{"compound": "hexagonal BaMgPH", "space_group": "P6₃mc, no. 186", "method": "GGA-PBEsol", "remark": "without LO-TO splitting", "highest phonon wavenumber at q = 0 (without LO–TO splitting) [cm^-1]": 1137}
{"compound": "cubic LuNi₄Au", "space_group": "F4̄3m, no. 216", "system": "in the unit cell of HfNi₄Au", "method": "HSE", "remark": "without LO-TO splitting", "highest phonon wavenumber at q = 0 (without LO–TO splitting) [cm^-1]": 361}
{"compound": "In2GaAl2P5", "space_group": "I-4m2", "method": "r²SCAN", "remark": "without LO-TO splitting", "highest phonon wavenumber at q = 0 (without LO–TO splitting) [cm^-1]": 442}
{"compound": "monoclinic CdZn₃Se₂Te₂", "space_group": "Pm, no. 6", "system": "(010) biaxial strain, ε = -3.6%", "method": "r²SCAN", "remark": "without LO-TO splitting", "highest phonon wavenumber at q = 0 (without LO–TO splitting) [cm^-1]": 226}
{"compound": "LiScPb2O6", "space_group": "R3", "system": "+1.6% uniaxial strain along [11-20], other dimensions held", "method": "r²SCAN", "remark": "without LO-TO splitting", "highest phonon wavenumber at q = 0 (without LO–TO splitting) [cm^-1]": 578}
{"compound": "tetragonal Cu₂InGaSe₄", "space_group": "I4̄, no. 82", "system": "uniaxial strain ε = +1% along [110]", "method": "SevenNet-0 (machine-learned potential)", "remark": "without LO-TO splitting", "highest phonon wavenumber at q = 0 (without LO–TO splitting) [cm^-1]": 206}
{"compound": "rhombohedral BaPdHgGa", "space_group": "R3m, no. 160", "method": "HSE", "remark": "without LO-TO splitting", "highest phonon wavenumber at q = 0 (without LO–TO splitting) [cm^-1]": 158}
{"compound": "tetragonal Bi₃O₄I", "space_group": "P4/mmm, no. 123", "method": "SevenNet-0 (machine-learned potential)", "remark": "without LO-TO splitting", "highest phonon wavenumber at q = 0 (without LO–TO splitting) [cm^-1]": 490}
{"compound": "Sr4CaS5", "space_group": "I4/mmm", "method": "SevenNet-l3i5+D3(BJ) (machine-learned potential)", "remark": "without LO-TO splitting", "highest phonon wavenumber at q = 0 (without LO–TO splitting) [cm^-1]": 285}
{"compound": "tetragonal NaLiSe", "space_group": "P4/nmm, no. 129", "method": "GGA-PBEsol", "remark": "without LO-TO splitting", "highest phonon wavenumber at q = 0 (without LO–TO splitting) [cm^-1]": 405}
{"compound": "tetragonal TaAuAl", "space_group": "P4/nmm, no. 129", "method": "PET-OMat-S (machine-learned potential)", "remark": "without LO-TO splitting", "highest phonon wavenumber at q = 0 (without LO–TO splitting) [cm^-1]": 255}
{"compound": "Mo2PtNi", "space_group": "Pmmm", "method": "MACE-MPA-0 (machine-learned potential)", "remark": "without LO-TO splitting", "highest phonon wavenumber at q = 0 (without LO–TO splitting) [cm^-1]": 200}
{"compound": "orthorhombic Cd₂HgSnS₄", "space_group": "Pmm2, no. 25", "system": "in the unit cell of Cd₂HgZnS₄", "method": "r²SCAN", "remark": "without LO-TO splitting", "highest phonon wavenumber at q = 0 (without LO–TO splitting) [cm^-1]": 333}
{"compound": "triclinic Ag₂TlGaSSe₃", "space_group": "P1, no. 1", "method": "r²SCAN", "remark": "without LO-TO splitting", "highest phonon wavenumber at q = 0 (without LO–TO splitting) [cm^-1]": 320}
{"compound": "orthorhombic Sr₄SeS₂Te", "space_group": "Pmmm, no. 47", "system": "in the unit cell of Ba₄SeS₂Te", "method": "PET-MAD-S 1.6 (machine-learned potential)", "remark": "without LO-TO splitting", "highest phonon wavenumber at q = 0 (without LO–TO splitting) [cm^-1]": 191}
{"compound": "orthorhombic SiS2", "space_group": "Ibam", "system": "+3% uniaxial strain along [100], other dimensions held", "method": "r2SCAN+D3(BJ)", "remark": "without LO-TO splitting", "highest phonon wavenumber at q = 0 (without LO–TO splitting) [cm^-1]": 626, "measured": "unstrained SiS2 (bulk chain structure of edge-sharing tetrahedra, Ibam): highest zone-centre phonon 630 cm⁻¹ (Raman)"}